- orthorhombic ordered Sn0.1Ge0.9 in Imm2, no. 44, +0.8% [001] uniaxial strain: PBEsol volume 24.0 Å³/atom
- orthorhombic HfTiN in Pmn2_1, no. 31, -1.6% [010] uniaxial strain: PET-OMat-S (machine-learned potential) volume 13.9 Å³/atom
- rhombohedral Sr2N in R-3m, no. 166, +2.4% [0001] uniaxial strain: PBEsol volume 29.2 Å³/atom
- tetragonal NaGdO2 in I4_1/amd, no. 141, under biaxial strain of +3% in the (001) plane: PET-OMat-S (machine-learned potential) volume 14.9 Å³/atom; vs experimental value: unstrained NaGdO2 (I41/amd): volume 14.28 Å³/atom (diffraction)
- cubic ordered PbHf0.5Ti0.5O3 in Fm-3m, no. 225, -2.4% [110] uniaxial strain: PBEsol volume 12.9 Å³/atom
- hexagonal ZrSiC2 in P6_3mc, no. 186, under biaxial strain of -3% in the (0001) plane: PBEsol volume 12.5 Å³/atom
- monoclinic YGaO3 in C2/m, no. 12: PBEsol volume 13.1 Å³/atom
- trigonal Mg3Zn2CdTe6 in P31m, no. 157: PBEsol volume 31.6 Å³/atom